Calculated properties

We ran r2SCAN+rVV10 on Rb2In2As2O in C2/m and found that its volumetric mass density is 4.98 g/cm³, its decomposition energy ΔEd (compound minus competing phases) is -20 meV per atom and its cohesive energy Ec is 3.20 eV/atom. When Mn2Fe3Al3 in Cm is calculated with r2SCAN, the elastic shear modulus is 66 GPa and the Young's modulus is 168 GPa. When the (311) surface of MgCo2O4 in Fd-3m (no spin) is calculated with r2SCAN (remark: may be polar), the surface energy is 2.30 J m-2. When Ra2Cu2VF12 in P-1 is calculated with r2SCAN+U, the elastic shear modulus is 22 GPa and the Young's modulus is 58 GPa. We ran r2SCAN on YMn2B6 in Immm and found that its calculated band gap is 0.00 eV. We ran r2SCAN on ScBC in Cmcm and found that its volumetric mass density is 3.48 g/cm³, its decomposition energy ΔEd (compound minus competing phases) is 80 meV per atom, its cohesive energy Ec is 6.57 eV/atom and its D(EF) is 0.17 per eV per atom. When MnCoAl2 in P4/mmm is calculated with r2SCAN+DMFT at 600 K with a fixed double counting, paramagnetic, the PM-state E_gap (DMFT) is 0.0 eV, the largest equal-time local moment ⟨m_z²⟩^(1/2) from dynamical mean-field theory (DMFT) is 2.66 μ_B and the long-time μ_loc (DMFT) is 2.10 μ_B. When Tc3Os in P6_3/mmc is calculated with r2SCAN, the volumetric mass density is 14.21 g/cm³, the decomposition energy ΔEd (compound minus competing phases) is -5 meV per atom, the cohesive energy Ec is 6.76 eV/atom and the D(EF) is 0.85 per eV per atom. We ran HSE06 on ordered InAs0.875P0.125 in F-43m and found that its calculated band gap is 0.46 eV. When MnFe2Ga3 in C2/m (double counting: fixed, bands: pbesol, kelvin: 600) is calculated with PBEsol+DMFT at 600 K with a fixed double counting, the share of the density of states projected onto magnetic ions at the poorer gap edge in dynamical mean-field theory (0 if there is no gap or a wide band sets it) is 0.00 %. When Ca2Cu6P5 in I4/mmm is calculated with r2SCAN, the magnetic moment is 0.00 μ_B/atom. We ran r2SCAN on Sc3Ga5O12 in Ia-3d and found that its B0 is 181 GPa. When Ba2TeCl2 in P-3m1 is calculated with r2SCAN, the mean atomic volume is 37.4 Å³/atom. We ran diffusion Monte Carlo on cohesion (with LDA's fixed nodes, against r2SCAN) on Ba3Sc2O6 in I4/mmm and found that its ΔE_coh (DMC − DFT) is -0.14 eV/atom. When Ca2GeO4 (calcium orthogermanate) in P-3m1 is calculated with r2SCAN, the mean atomic volume is 14.6 Å³/atom. In experiments on Ca2GeO4 (Pnma), the volume is 14.46 Å³/atom (295 K, diffraction). We ran HSE06 on Ta2O5 (tantala) in C2 and found that its calculated band gap is 3.89 eV. Measurements on Ta2O5 (Amm2) find a band gap of 4.0 eV (powder, diffuse reflectance). We ran r2SCAN on Ti2Ge in P-62m and found that its mean atomic volume is 16.2 Å³/atom. We ran r2SCAN on KCo2Se3 in P21/m and found that its heat of formation is -0.58 eV/atom. We ran r2SCAN+DMFT at 600 K with a fixed double counting, paramagnetic on NiAl5 in I4/mcm and found that its PM-state E_gap (DMFT) is 0.0 eV, its mass enhancement m*/m from DFT+DMFT is 1.03, its DMFT electronic specific heat coefficient per formula unit is 2.7 mJ/(mol K²), its largest equal-time local moment ⟨m_z²⟩^(1/2) from dynamical mean-field theory (DMFT) is 0.94 μ_B and its largest long-lived local moment along one axis in paramagnetic DMFT is 0.00 μ_B. We ran HSE06 on RbLiZn3O4 in Cm and found that its calculated band gap is 3.43 eV. We ran r2SCAN on Ta4NiGa in P4/mcc and found that its mean atomic volume is 16.2 Å³/atom. We ran r2SCAN+rVV10 on Cu2Ga2TeS3 in C2 and found that its volumetric mass density is 5.01 g/cm³, its decomposition energy ΔEd (compound minus competing phases) is 40 meV per atom and its cohesive energy Ec is 3.83 eV/atom. When CoSbS in P213 is calculated with r2SCAN+rVV10, the heat of formation is -0.39 eV/atom. We ran r2SCAN on In2Se2S in R3m and found that its elastic shear modulus is 13 GPa and its Young's modulus is 34 GPa.